Simulation summary

According to r2SCAN with independent particles and HSE06's gap, AcAlO3 (space group Pm-3m) has an Abbe number of 60.8. At the DFT-r2SCAN level, Pb3O2(CO3) (space group Pnma) shows a net spin moment of 0.00 Bohr magnetons per atom. According to isotropic Eliashberg theory in PBEsol, LaBe2Al (space group R3m) has a superconducting critical temperature T_c from the isotropic Eliashberg equations of 0.3 K. At the DFT-r2SCAN level, HfTiO4 (hafnium titanate) (space group P2/c) shows a K_0 of 166 GPa. Measurements on HfTiO4 (columbite-type (alpha-PbO2), disordered cations, Pbcn) find a bulk modulus of 147 GPa (ceramic, 300 K, high-pressure x-ray diffraction). At the r2SCAN+rVV10 level, LiY3SiS7 (space group P6_3) shows an energy above the convex hull of competing phases of -27 meV per atom. According to r2SCAN+rVV10, TlGeBrCl2 (space group Cm) has a ΔE_f of -0.94 eV per atom. According to time-dependent LDA, ZrOs2 (space group I4/mmm) has a main peak position of the TDDFT energy-loss function of 23.7 eV. At the r2SCAN+D4 level, TeCl2 (tellurium(II) chloride) (space group P2_1/m) shows a volume of 29.5 Å³ per atom.